MgCdPI in P3m1; DFT (LDA); average electron effective mass: 0.07 m_0
EuBi<sub>2</sub>O<sub>4</sub>Br in P4/mmm, +1.2% isotropic strain within the (001) plane; DFT-PBE; volume: 18.6 Å^3/atom [experiment: unstrained EuBi2O4Br (P4/mmm): volume = 17.46 Å³/atom (diffraction)]
LiNO3 in R-3c; DFT-PBE (remark: without LO-TO splitting); highest-frequency Γ mode without LO–TO splitting: 1367 1/cm [experiment: highest zone-centre phonon = 1385 cm⁻¹ (single crystal, polarized Raman spectroscopy)]
neodymium chromium boride (Nd<sub>2</sub>CrB<sub>4</sub>) in Ibam; DFT-PBE; formation energy per atom: 0.17 eV per atom
Ir<sub>6</sub>GeAs in R-3m; PET-OMat-S (machine-learned potential); formation energy per atom: 0.31 eV per atom
GeSnO<sub>3</sub> in Amm2; LAK; hole effective mass (harmonic mean over directions): 1.570 m_0
Ta3W2C5 in I4/mmm, +1.6% biaxial strain in the (001) plane; PET-OMAD-S (machine-learned potential); volume: 10.9 Å^3/atom
bismuth telluride (Bi<sub>2</sub>Te<sub>3</sub>) in R-3m, -0.75% isotropic strain within the (0001) plane; GFN1-xTB (tight binding); volume: 30.1 Å^3/atom [experiment: unstrained Bi2Te3 (R-3m): volume = 33.87 Å³/atom (diffraction)]
zirconium tungsten molybdenum sulfide (ZrW<sub>2</sub>MoS<sub>8</sub>) in P-6m2; PBE+D3(BJ); volume: 18.3 Å^3/atom
SnGeBi<sub>2</sub>Te<sub>5</sub> in R3m; DFT-r2SCAN; calculated bandgap: 0.35 eV
Sr5Sb3O12 in P-1, +1.6% uniaxial strain along [010]; DFT-PBE; density of states within about 0.4 eV of the Fermi energy: 0.098 states/eV per atom; strain energy: 1.464 meV per atom; applied uniaxial stress (σ > 0 for tension): 2.123 GPa
hafnium tungsten nitride (HfWN<sub>2</sub>) in P-6m2; SevenNet-0 (machine-learned potential) (remark: without LO-TO splitting); highest-frequency Γ mode without LO–TO splitting: 725 1/cm
hafnium titanium nitride (HfTiN<sub>2</sub>) in P-6m2, uniaxial strain ∥ [1-100]: +1%; r2SCAN+rVV10; density of states within about 0.2 eV of the Fermi energy: 0.259 states/eV per atom
CoSi in F-43m; DFT (LDA); density of states within about 0.2 eV of the Fermi energy: 0.495 states/eV per atom; average Fermi velocity: 5.772 10⁵ m/s
copper tin oxide (Cu<sub>3</sub>Sn<sub>4</sub>O<sub>12</sub>) in Im-3; DFT-r2SCAN; volume: 11.5 Å^3/atom
magnesium tin arsenide (Mg<sub>6</sub>SnAs) in Amm2; PET-OMat-S (machine-learned potential); volume: 22.5 Å^3/atom
yttrium scandium tantalum oxide (Y<sub>2</sub>ScTaO<sub>7</sub>) in Cmmm; DFT-PBE; lowest zone-centre optic mode frequency (negative when imaginary): -207.4 1/cm
ZrSi<sub>3</sub>C<sub>2</sub>Ge<sub>2</sub> in P3m1, 15 GPa; DFT-PBEsol; density of states within about 0.2 eV of the Fermi energy: 0.294 states/eV per atom
hafnium zirconium titanium oxide (HfZr<sub>2</sub>TiO<sub>8</sub>) in Pm, -2.25% isotropic strain within the (100) plane; PET-OMat-S+D3(BJ) (machine-learned potential); volume: 10.9 Å^3/atom
1T-NbS<sub>2</sub>; PBE+D3(BJ); C<sub>13</sub>: 11.82 GPa; C<sub>33</sub>: 64.05 GPa; C<sub>44</sub>: 23.70 GPa; Poisson's ratio (Voigt–Reuss–Hill average): 0.188
potassium nickel fluoride (K<sub>2</sub>NiF<sub>5</sub>) in C2/m; PBE+U; max. atomic spin moment m<sub>s</sub>: 2.300 μ_B
hexagonal Gd2O3 in P-3m1, +0.5% biaxial strain in the (0001) plane; LDA (VWN); net spin moment: 2.80 μB per atom
GaScAl2N4 in R-3m; PET-OMat-S (machine-learned potential); lowest zone-centre optic mode frequency (negative when imaginary): 117.2 1/cm
Sr2HfTiO6 in P4/mmm; DFT-r2SCAN; average electron effective mass: 0.69 m_0
Bi<sub>4</sub>Te<sub>3</sub>Se<sub>3</sub>, sheet; DFT-PBE; cell parameter a: 4.299 Å; unit-cell parameter b: 7.454 Å; average nearest-neighbor distance ⟨d<sub>NN</sub>⟩: 2.979 Å; separation of the outermost nuclei along the surface normal: 7.443 Å; distance from selenium to the closest atom in its first coordination shell: 2.874 Å; longest Se bond length in the first coordination shell: 3.159 Å
NbNO in I4<sub>1</sub>md; LDA (VWN); calculated min. direct gap: 1.421 eV [experiment: NbNO (P21/c): band gap = 2.1 eV (film)]
cesium bismuth bromide (Cs<sub>3</sub>Bi<sub>2</sub>Br<sub>9</sub>) in P-3m1, [1-100] axis strained by +4.5%, remaining dimensions unchanged; PBE+D4; hole effective mass (harmonic mean over directions): 1.129 m_0
SrCaF4 in R-3m, -1.5% biaxial strain in the (0001) plane; DFT-PBEsol; volume: 14.3 Å^3/atom
tantalum niobium carbide (Ta<sub>3</sub>Nb<sub>2</sub>C<sub>5</sub>) in C2/m, +2.4% isotropic strain within the (010) plane; DFT-PBEsol; longest Ta bond length in the first coordination shell: 2.278 Å; strain perpendicular to the (010) plane: -1.422 %
platinum palladium silicide (PtPdSi<sub>2</sub>) in P2<sub>1</sub>/m; DFT-PBEsol; distance from platinum to the closest atom in its first coordination shell: 2.430 Å; longest Pt bond length in the first coordination shell: 2.912 Å
magnesium oxide (MgO), sheet; DFT-PBEsol; average nearest-neighbor distance ⟨d<sub>NN</sub>⟩: 2.037 Å; separation of the outermost nuclei along the surface normal: 2.211 Å; cell parameter a: 2.880 Å; mean bond length between the Mg site and its 3 nearest neighbours: 2.037 Å
Sr2CrSnO6 in Fm-3m; LDA+U (remark: doubtful: the smearing may have much effect on the result); net spin moment: 0.21 μB per atom